{"compound": "RuAg", "space_group": "P-6m2", "method": "PET-OMat-S (machine-learned potential)", "enthalpy of formation [eV per atom]": 0.57}
{"compound": "alpha-Ti2O3", "method": "DFT (PBE)", "enthalpy of formation [eV per atom]": -2.90, "lab value": "formation enthalpy -1520.9 kJ/mol, or -3.1526 eV/atom (β, 298 K)"}
{"compound": "Fe3TlS3", "space_group": "No. 176", "method": "PW91", "remark": "doubtful: it includes the strain energy of another functional's geometry", "enthalpy of formation [eV per atom]": -0.38}
{"compound": "Li9Ge4", "space_group": "No. 194", "method": "DFT (PBE)", "enthalpy of formation [eV per atom]": -0.35}
{"compound": "PtNiGe3", "space_group": "No. 156", "method": "SevenNet-0 (machine-learned potential)", "enthalpy of formation [eV per atom]": -0.24}
{"compound": "Mn6PbCSn3", "space_group": "No. 194", "method": "DFT (PBE)", "enthalpy of formation [eV per atom]": 0.05}
{"compound": "PbSi5C3Ge3", "space_group": "No. 6", "method": "DFT (PBEsol)", "enthalpy of formation [eV per atom]": 0.22}
{"compound": "Mo2CrAs", "space_group": "No. 23", "method": "DFT (PBE)", "enthalpy of formation [eV per atom]": 0.03}
{"compound": "BaPbHf2O6", "space_group": "No. 38", "method": "DFT (PBEsol)", "enthalpy of formation [eV per atom]": -3.10}
{"compound": "SiGe", "space_group": "No. 44", "method": "AM05", "enthalpy of formation [eV per atom]": 0.02}
{"compound": "SrVGe3O9", "space_group": "No. 188", "method": "PBE+U", "enthalpy of formation [eV per atom]": -2.39}
{"compound": "CuPt-ordered Ga2PAs", "method": "PET-OMAD-S (machine-learned potential)", "enthalpy of formation [eV per atom]": -0.35}
{"compound": "Ge3P4", "space_group": "No. 176", "method": "DFT (PBE)", "remark": "doubtful", "enthalpy of formation [eV per atom]": 0.24}
{"compound": "6R-CaSi2", "method": "DFT (PBEsol)", "enthalpy of formation [eV per atom]": -0.42, "lab value": "formation enthalpy -113.4 kJ/mol, or -0.3918 eV/atom (6-layer polytype, powder, 298 K, Knudsen effusion mass spectrometry and microbalance)"}
{"compound": "TiBr2", "space_group": "No. 225", "method": "SevenNet-l3i5 (machine-learned potential)", "enthalpy of formation [eV per atom]": -0.73, "lab value": "TiBr2 (P-3m1): formation enthalpy -402 kJ/mol (298.15 K)"}
{"compound": "BaCuZrO4", "space_group": "No. 107", "method": "DFT (r2SCAN)", "remark": "doubtful: it includes the strain energy of another functional's geometry", "enthalpy of formation [eV per atom]": -2.52}
{"compound": "La2Mn3AuSi4", "space_group": "No. 115", "method": "DFT (PBEsol)", "remark": "doubtful: it includes the strain energy of another functional's geometry", "enthalpy of formation [eV per atom]": -0.55}
{"compound": "In2SeS", "space_group": "No. 6", "system": "Pm order with 61% unlike pairs", "method": "PBE+D3(BJ)", "enthalpy of formation [eV per atom]": -0.53}
{"compound": "RuRhNiAl", "space_group": "No. 216", "method": "PET-OMat-S (machine-learned potential)", "enthalpy of formation [eV per atom]": -0.32}
{"compound": "Nb3Al5", "space_group": "No. 47", "method": "MACE-MPA-0 (machine-learned potential)", "enthalpy of formation [eV per atom]": -0.32}
{"compound": "NbCu", "space_group": "No. 166", "method": "DFT (r2SCAN)", "remark": "doubtful: it includes the strain energy of another functional's geometry", "enthalpy of formation [eV per atom]": 0.32}
{"compound": "YAsSe2Te2", "space_group": "P-6m2", "method": "r2SCAN+SOC", "remark": "doubtful: it includes the strain energy of another functional's geometry", "enthalpy of formation [eV per atom]": -0.60}
{"compound": "CrTe2", "space_group": "Pa-3", "method": "MACE-MPA-0 (machine-learned potential)", "remark": "doubtful: it includes the strain energy of another functional's geometry", "enthalpy of formation [eV per atom]": -0.17}
{"compound": "TaNb3As2N2", "space_group": "No. 25", "method": "PET-OMat-S (machine-learned potential)", "enthalpy of formation [eV per atom]": -0.58}
{"compound": "CuCr2S2Te2", "space_group": "Cm", "method": "DFT (PBEsol)", "enthalpy of formation [eV per atom]": -0.37}
{"compound": "SiO2", "space_group": "P1", "method": "PBE+D3(BJ)", "enthalpy of formation [eV per atom]": -2.69, "lab value": "SiO2 (cristobalite): formation enthalpy -909.5 kJ/mol (298 K)"}
{"compound": "ScGaN2", "space_group": "Imma", "method": "DFT (PBEsol)", "enthalpy of formation [eV per atom]": -1.08}
{"compound": "YAgSb2", "space_group": "P4/nmm", "method": "DFT (PBEsol)", "enthalpy of formation [eV per atom]": -0.68}
{"compound": "2H-CuInO2", "method": "PW91", "enthalpy of formation [eV per atom]": -1.13}
{"compound": "Sn2GePb", "space_group": "No. 6", "method": "LAK", "remark": "doubtful: it includes the strain energy of another functional's geometry", "enthalpy of formation [eV per atom]": 0.13}
{"compound": "CuBr2", "space_group": "No. 123", "method": "PET-MAD-S 1.6 (machine-learned potential)", "remark": "doubtful: it includes the strain energy of another functional's geometry", "enthalpy of formation [eV per atom]": -0.23, "lab value": "CuBr2 (C2/m): formation enthalpy -33.4 kcal/mol (298 K)"}
{"compound": "AgInO2", "space_group": "No. 166", "method": "DFT (PBE)", "enthalpy of formation [eV per atom]": -0.87}